DFT results

Experiment gives Cu (Fm-3m) a C12 of 121.4 GPa (single crystal, 300 K). With GGA-PBEsol, we obtain for Cu (Fm-3m) (remark: doubtful) an elastic constant C12 of 144.6 GPa.

Calculations on Ge2VAsS5 (P3m1) with DFT-LDA yield a magnetic moment of 0.2 μB/atom.